First-principles data

crystal, symmetry, functional, remark, result, experiment
Al4CO4(010) with a SrS(100) overlayer, -, r²SCAN+rVV10, -, work per unit area to separate the interface into two free surfaces 0.510 J m-2; shortest nearest-neighbor distance across the interface 2.24 Å; dipole-induced potential shift at the interface -1.27 eV, -
Ag3Sn(001) with a TiSi2(010) (Cmcm) overlayer, -, r²SCAN+rVV10, -, work per unit area to separate the interface into two free surfaces 2.14 J m-2; shortest nearest-neighbor distance across the interface 2.71 Å; work function of TiSi2 minus that of Ag3Sn -0.424 eV, -
BaMg2Sb2(0001) with a WB2(0001) overlayer, -, r²SCAN+rVV10, -, shortest nearest-neighbor distance across the interface 2.79 Å; dipole-induced potential shift at the interface 1.67 eV, -
La2TiO5(001) with an YB12(100) overlayer, -, r²SCAN+rVV10, this method failed a lab check: work of separation, work per unit area to separate the interface into two free surfaces 1.65 J m-2, -
ZnSnSb2(110) with a SrS(100) overlayer, -, r²SCAN+rVV10, -, work per unit area to separate the interface into two free surfaces 0.435 J m-2; shortest nearest-neighbor distance across the interface 2.47 Å; dipole-induced potential shift at the interface -1.40 eV, -
Fm-3m Ag(111) on P-3m1 CaO2H2(0001), -, r²SCAN+rVV10, -, shortest nearest-neighbor distance across the interface 2.32 Å; dipole-induced potential shift at the interface 1.07 eV, -
LaVO4(001) with an Al(110) overlayer, -, r²SCAN+rVV10, -, shortest nearest-neighbor distance across the interface 1.80 Å; dipole-induced potential shift at the interface 0.0840 eV, -
Y0.5La0.5ScO3/K0.5Ag0.5Ta0.5Nb0.5O3 heterostructure on K0.5Ag0.5TaO3(001), -, a dielectric-dependent hybrid+SOC, this method failed a lab check: barrier for electrons, Ec(K0.5Ag0.5Ta0.5Nb0.5O3) - Ec(La0.5Y0.5ScO3) -2.83 eV, -
IrF3(11-20) with a LiTaO3(11-20) overlayer, -, r²SCAN+rVV10, -, work per unit area to separate the interface into two free surfaces 3.37 J m-2; shortest nearest-neighbor distance across the interface 1.87 Å; dipole-induced potential shift at the interface -2.02 eV, -
"ZrSi2(001) with a NbIr(101) overlayer, coincidence cell 3", -, r²SCAN+rVV10, -, work per unit area to separate the interface into two free surfaces 3.87 J m-2; shortest nearest-neighbor distance across the interface 2.34 Å; work function of NbIr minus that of ZrSi2 0.0959 eV, -
In0.3125Al0.3125Ga0.375As0.5Sb0.5/Al0.125In0.875As heterostructure on InP(110), -, HSE06+SOC, -, Ec(In0.875Al0.125As) - Ec(In0.3125Al0.3125Ga0.375As0.5Sb0.5) -0.614 eV; Ev(In0.3125Al0.3125Ga0.375As0.5Sb0.5) - Ev(In0.875Al0.125As) 0.298 eV; calculated Eg(In0.3125Al0.3125Ga0.375As0.5Sb0.5) 0.941 eV; calculated Eg(In0.875Al0.125As) 0.625 eV, -
InP0.0625Sb0.9375/MgTe on MgTe(110), -, HSE06+SOC, this method failed a lab check: barrier for electrons, Ec(MgTe) - Ec(InP0.0625Sb0.9375) 1.38 eV, -
Mg4Ta2O9(0001)/MgS(100) heterointerface, -, r²SCAN+rVV10 with HSE06 band edges, -, Ev(Mg4Ta2O9) - Ev(MgS) -1.36 eV; Ec(Mg4Ta2O9) - Ec(MgS) 0.689 eV, -
"Fm-3m Ag(110) on Pnma ScAlO3(001), fit 4", -, r²SCAN+rVV10, -, shortest nearest-neighbor distance across the interface 2.26 Å; dipole-induced potential shift at the interface 0.00875 eV, -
film of ScGe2(010) on SrS(100), -, r²SCAN+rVV10 with HSE06 band edges, this method failed a lab check: a barrier's change between two metals on one substrate, n-type Schottky barrier height 1.49 eV; p-type Schottky barrier height 1.93 eV, -
CuAu3(110) with a CoSn2(100) overlayer, -, r²SCAN+rVV10, -, work per unit area to separate the interface into two free surfaces 2.35 J m-2; shortest nearest-neighbor distance across the interface 2.61 Å; work function of CoSn2 minus that of CuAu3 -0.516 eV, -
HgNi2Se3, No. 164, DFT-r2SCAN, -, K0 58 GPa, -
OsSi(100)/AgScO2(01-12) heterointerface, -, r²SCAN+rVV10 with HSE06 band edges, -, Ev(OsSi) - Ev(AgScO2) 1.96 eV; Ec(OsSi) - Ec(AgScO2) -0.765 eV, -
ThNiSn(110)/Cu3NbSe4(110) heterointerface, -, r²SCAN+rVV10 with HSE06 band edges, -, Ev(ThNiSn) - Ev(Cu3NbSe4) 1.09 eV; Ec(ThNiSn) - Ec(Cu3NbSe4) -0.827 eV, -
Ag(110)/monolayer Bi2Te3 contact, -, r²SCAN+rVV10 with HSE06 band edges, "this method failed a lab check: a barrier's change between two contacts, against spectra", p-type Schottky barrier height 1.49 eV, -
"Ti2GaN(0001) with a Sn(100) overlayer, coincidence cell 4", -, r²SCAN+rVV10, -, work per unit area to separate the interface into two free surfaces 3.33 J m-2; shortest nearest-neighbor distance across the interface 2.77 Å; work function of Sn minus that of Ti2GaN -0.759 eV, -
Fm-3m Pt(100) on P213 FeSi(100), -, r²SCAN+rVV10, -, shortest nearest-neighbor distance across the interface 2.25 Å; dipole-induced potential shift at the interface 1.18 eV, -
Ta3AlC2(0001) with a Cr2AlC(0001) overlayer, -, r²SCAN+rVV10, -, work per unit area to separate the interface into two free surfaces 5.88 J m-2; shortest nearest-neighbor distance across the interface 2.48 Å; work function of Cr2AlC minus that of Ta3AlC2 -0.243 eV, -
SrTiO3(110) with a Bi2SiO5(110) overlayer, -, r²SCAN+rVV10, -, work per unit area to separate the interface into two free surfaces 1.16 J m-2; shortest nearest-neighbor distance across the interface 2.10 Å; dipole-induced potential shift at the interface -1.08 eV, -
Ti2Se, P63/mmc, DFT-r2SCAN, -, theoretical density 5.52 g/cm3; energy relative to competing phases 117 meV per atom; cohesive energy 4.78 eV atom⁻¹; DOS at EF 0.59 per eV per atom, -
triclinic HfZrO4(101) [baddeleyite (-101)]/TiS3(001) heterointerface, -, r²SCAN+rVV10 with HSE06 band edges, -, Ev(HfZrO4) - Ev(TiS3) -0.812 eV; Ec(HfZrO4) - Ec(TiS3) 3.47 eV, -
O2Si, No. 122, DFT-r2SCAN, -, K0 26 GPa, "O2Si (P42/mnm): bulk modulus 300 GPa (polycrystal, ultrasonic velocities and Archimedes density)"
CaP(10-10) with a CaZrO3(001) overlayer, -, r²SCAN+rVV10, -, work per unit area to separate the interface into two free surfaces 1.82 J m-2; shortest nearest-neighbor distance across the interface 2.25 Å; dipole-induced potential shift at the interface 0.557 eV, -
"film of Pt(111) on tetragonal HfO2(100), coincidence cell 4", -, r²SCAN+rVV10 with HSE06 band edges, this method failed a lab check: a barrier's change between two metals on one substrate, n-type Schottky barrier height 3.36 eV; p-type Schottky barrier height 2.94 eV, "Pt on HfO2: Schottky barrier for electrons 3.3 eV (film, from band gap minus valence band offset, XPS), Schottky barrier for holes 2.8 eV (film, 298 K, insulator valence band top to Pt Fermi level, XPS valence band spectra)"
Cu2SiS3(010)/hexagonal MoTe2(0001) heterointerface, -, r²SCAN+rVV10 with HSE06 band edges, -, Ev(Cu2SiS3) - Ev(MoTe2) -0.938 eV; Ec(Cu2SiS3) - Ec(MoTe2) 0.360 eV, -
Bi2Te3(0001) with a CuSe2(010) overlayer, -, r²SCAN+rVV10, this method failed a lab check: work of separation, work per unit area to separate the interface into two free surfaces 0.312 J m-2, -
beta-pyrochlore KO6Os2, -, DFT-r2SCAN, -, largest atom-resolved magnetic moment 0.66 Bohr magnetons; magnetisation μ0M 0.00 T; absolute DOS spin polarization at EF 0.00 %; energy gain of the FM state over the most stable alternative spin configuration -57 meV per magnetic atom, -